With r²SCAN, we obtain for Ti5CN4 [Immm, orthorhombic] a cell volume per atom of 10 Å3/atom. Calculations on ScMnAl [Imma] with r²SCAN yield a cell volume per atom of 18 Å3/atom. With r2SCAN+rVV10, we obtain for a random substitutional alloy of WSe1.5S0.5 [P63/mmc, hexagonal] a cell volume per atom of 20 Å3/atom. Calculations on ordered Hf0.5Ti0.5N [R-3m, rhombohedral] with r²SCAN yield a cell volume per atom of 11 Å3/atom. Calculations on CrO2F2 [P21/c] with r2SCAN+rVV10 yield a cell volume per atom of 12 Å3/atom. In the lab, it shows a volume of 12.49 Å³/atom (153 K, diffraction). With r²SCAN, we obtain for a random alloy of La2Bi0.267Te0.733O2 [I4/mmm] a cell volume per atom of 23 Å3/atom. Calculations on a random alloy of TiIr1.5Zn1.5 [Pm-3m] with r²SCAN yield a cell volume per atom of 14 Å3/atom. Calculations on Ca2ZrO4 [Pbam, orthorhombic] with r²SCAN yield a cell volume per atom of 13 Å3/atom.